Calculated properties

TbBa₂SbO₆ (space group Fm-3m) / r²SCAN / volume 15.1 Å³/atom; vs experiment: volume = 15.09 Å³/atom (diffraction)
Na₂KAsO₄ (space group Pmn2₁) / r²SCAN / volume 15.4 Å³/atom
AgTeCl₅ (space group Cc) / r2SCAN+rVV10 / volume 28.2 Å³/atom
C₁₄H₁₂B₂F₈N₂O₂ (space group P2₁/c) / r2SCAN+rVV10 / volume 9.5 Å³/atom
Al₂MnMo₃C₂ (space group P3m1) / r²SCAN / volume 12.8 Å³/atom
PaFr₃Se₄ (space group Cmmm) / r2SCAN+rVV10 / volume 40.4 Å³/atom
Zn₃PtNi₂Zr₃ (space group P-62m) / r²SCAN / volume 16.1 Å³/atom
CrMo₂Ge (space group P4₂/mmc) / r²SCAN / volume 14.5 Å³/atom
ZnSr₂Si₃ (space group Fmmm) / r²SCAN / volume 23.1 Å³/atom
Ag₂Th (space group P6/mmm) / r²SCAN / volume 22.9 Å³/atom; vs experiment: volume = 22.65 Å³/atom (diffraction)
NpPd2Ge2 (space group I4/mmm) / r²SCAN / volume 18.7 Å³/atom
Ga₃Pt₄NiY₂ (space group P-4m2) / r²SCAN / volume 17.8 Å³/atom
Li2CaPaS4 (space group I-4m2) / r²SCAN / volume 21.4 Å³/atom
InAl2SnS6 (space group C2/c) / r²SCAN / volume 22.1 Å³/atom
AlGa₃Pd₄La₂ (space group P-4m2) / r²SCAN / volume 19.6 Å³/atom
C₈H₈O₅ (space group P-1) / r2SCAN+rVV10 / volume 9.2 Å³/atom; vs experiment: volume = 9.77 Å³/atom (100 K, diffraction)
OsNaCsO₄ (space group I-4) / r²SCAN / volume 23.3 Å³/atom
La₂GeTe (space group R3m) / r2SCAN+rVV10 / volume 32.9 Å³/atom
C₆H₄Cl₂N₂NiS (space group Pmma) / r2SCAN+rVV10 / volume 12.1 Å³/atom; vs experiment: volume = 12.47 Å³/atom (293 K, diffraction)
YPtGa2 (space group Cmcm) / r²SCAN / volume 18.3 Å³/atom
Mg2Ni3Si (space group R-3m) / r²SCAN / volume 12.9 Å³/atom
ReBa₂CsO₆ (space group R-3) / r²SCAN / volume 18.4 Å³/atom
RhSi₄P₄ (space group P1) / r²SCAN / volume 17.0 Å³/atom
Cs₂N₃I (space group P4/mbm) / r2SCAN+rVV10 / volume 29.2 Å³/atom